formula; symmetry; case; functional; result; experiment
L21 MnCo2Si; -; (110) face, 3.9 Å thick layer; DFT-PBEsol; vacuum work function 4.7 eV; -
ThGeO4 (thorium orthogermanate); I41/amd; -; DFT (LDA); volume 14 Å³/atom; volume = 14.24 Å³/atom (diffraction)
MgLa2TiO6; R-3; (11-20) face, 8.4 Å thick layer; DFT-PBEsol; calculated band gap 3.2 eV; -
WGeSi; I4mm; -; DFT-PBE; formation energy per atom -0.1 eV per atom; -
Ti2ZrCN2; I4/mmm; (110) surface, 4.4 Å film; DFT-r2SCAN; "nearest-neighbor distance averaged over all atoms 2.086 angstrom; film thickness t from the outermost nuclear positions 2.282 angstrom; shortest interatomic distance d_min 2.022 angstrom"; -
ordered ZnSe0.5Te0.5; P2; S-on-Te substitution (site 1 of 2), 1 in every 6 substituted; DFT-PBEsol; energy of substitution -0.7 eV; -
Si3C; R3m; (11-20) face, 6.8 Å thick layer; DFT-PBE; "nearest-neighbor distance averaged over all atoms 1.988 angstrom; film thickness t from the outermost nuclear positions 6.521 angstrom; shortest interatomic distance d_min 1.840 angstrom"; -
stranskiite (CuZn2As2O8); -; (001) face, 12.6 Å thick layer; DFT-r2SCAN; magnetic moment 0.1 μB per atom; -